First-principles data

crystal	symmetry	case	functional	remark	result	measured
niobium metal	Im-3m	-	optB86b-vdW	-	volume 18.0 Å³ per atom	volume = 18.56 Å³/atom (diffraction)
MgBe2P2	P-3m1	-	r²SCAN	-	density 2.427 g/cm³; mean distance to the nearest neighbour 2.300 Å; lattice constant a 3.644 Å; lattice constant c 6.204 Å; mean distance from the P site to its 4 nearest neighbours 2.211 Å	a = 3.65, c = 6.222 Å (Guinier X-ray powder diffraction)
SnGe3Se4	Pm	uniaxially strained by +1% along [100]	rev-vdW-DF2	doubtful	hole mass (harmonic mean over directions) 0.349 m_e	-
InZnY6C2	P4/mmm	-	MACE-MPA-0 (machine-learned potential)	-	shear modulus (Hill average) 50.79 GPa; Young's modulus (Hill average) 124.0 GPa; elastic constant C11 141.8 GPa; elastic constant C12 40.93 GPa; elastic constant C13 39.80 GPa; elastic constant C33 140.3 GPa	-
Cu5Ni2	C2/m	ε_biax = -3% in the (001) plane	EAM (force field)	-	volume 11.4 Å³ per atom	-
MgLi2	Fd-3m	+2% biaxial strain in the (001) plane	MEAM (force field)	-	lowest optical phonon at the zone centre (negative if imaginary) -50.61 cm⁻¹	-
SnPbCa2O6	C2/m	-	GGA-PBE	-	mean electron mass 0.41 electron masses	-
B-niobia	C2/c	uniaxially strained by +0.8% along [010]	GGA-PBE	-	mean electron mass 1.18 electron masses	unstrained Nb2O5 (phase not stated): electron mass = 3 m_e (density-of-states)
Ni3CoHf2Si4	C222	ε_biax = +1.5% in the (001) plane	rSCAN	-	density of states within about 0.2 eV of the Fermi level 0.432 states/eV per atom; spin polarisation near the Fermi level 7.02 %; largest spin moment on one atom 1.122 μB	-
Bi3Sb2Te5	R-3m	at 1.5 GPa	GGA-PBEsol	-	density of states within about 0.2 eV of the Fermi level 0.534 states/eV per atom	-
GaAlN2	P3m1	-	PBEsol+SOC	-	mean electron mass 0.23 electron masses	-
Pt3CdO6	Cmmm	on the lattice of Pt3ZnO6	r²SCAN	-	calculated smallest direct gap 0.489 eV	-
AuCa2As	Fm-3m	ε_biax = +1.5% in the (110) plane	CHGNet 0.3.0 (machine-learned potential)	-	lowest optical phonon at the zone centre (negative if imaginary) 17.07 cm⁻¹	-
AlGaIn2Se6	Cm	-	MACE-MPA-0+D3(BJ) (machine-learned potential)	-	bulk modulus 51 GPa	-
AlGa2As2Sb	Cm	-	PET-OMAD-S+D3(BJ) (machine-learned potential)	-	elastic Debye temperature 302.7 K	-
CuRuLa2Sb4	P-4m2	ε_biax = +0.5% in the (100) plane	GGA-PBE	-	lattice constant c 10.29 Å; density 7.531 g/cm³; mean distance to the nearest neighbour 2.952 Å; shortest distance from Sb to its first shell of neighbours 2.651 Å; longest distance from Sb to its first shell of neighbours 3.425 Å; strain normal to the (100) plane -0.495 %	-
WNbSi4	Amm2	-	GGA-PBE	-	volume 14.5 Å³ per atom	-
Zr2Nb2N3	I4/mmm	uniaxially strained by +1.2% along [110]	PET-OMat-S (machine-learned potential)	-	energy relative to the unstrained cell 1.569 meV/atom; uniaxial stress, positive in tension 3.080 GPa	-
SnMg2SiN4	I-4	-	DFT-LDA	-	energy of formation -1.05 eV per atom	-
Cu5Cl3Br2	Immm	-	PBE+rVV10L+U	-	mean electron mass 0.23 electron masses	-
dilithium metasilicate	Cmc21	ε_biax = -1.2% in the (001) plane	rev-vdW-DF2	-	calculated smallest direct gap 5.494 eV	-
zinc blende gallium(III) arsenide	-	-	mBJ	-	hole mass (harmonic mean over directions) 0.158 m_e	hole mass = 0.5 m_e (zinc blende)
cubic perovskite lead metastannate	-	-	r²SCANh	-	calculated smallest direct gap 4.117 eV	PbSnO3 (Fd-3m): band gap = 2.8 eV (powder, UV-vis diffuse reflectance)
Fe3N4	Fd-3m	-	RPBE	-	density of states within about 0.4 eV of the Fermi level 0.667 states/eV per atom; spin polarisation near the Fermi level -23.72 %; largest spin moment on one atom 1.596 μB	-